First-principles data

Compound	Space group	Case	Theory	Theoretical electronic band gap [eV]	measured
(010)-oriented Bi1 Mg5 Rh6 surface	Cmmm, No. 65	19.8 Å film	hybrid DFT (HSE06)	0.00	-
Al2 Ba3 Sn2	Immm, No. 71	-	OFR2	0.00	-
arsenic (As)	P2<sub>1</sub>/c, No. 14	-	vdW-DF2	0.33	As (amorphous): band gap = 1.18 eV (300 K)
Ba2CaWO6	Fm-3m	-	HISS+SOC	5.02	Ba2CaWO6 (I4/m): optical gap = 3.6 eV (at room temperature, from the onset of optical absorption)
Co1 Ni2 Si5 V1	Imm2, No. 44	-	hybrid DFT (HSE06)	0.00	-
(010)-oriented Ge1 Mo1 Si3 W1 surface	Cmcm, No. 63	4.0 Å film	hybrid DFT (HSE06)	0.00	-
Bi3 Te4	R-3m, No. 166	2D sheet, 2 layers	HSEsol	0.00	-
La1 Mg2 Zn4	I4/mmm, No. 139	-	BEEF-vdW	0.00	-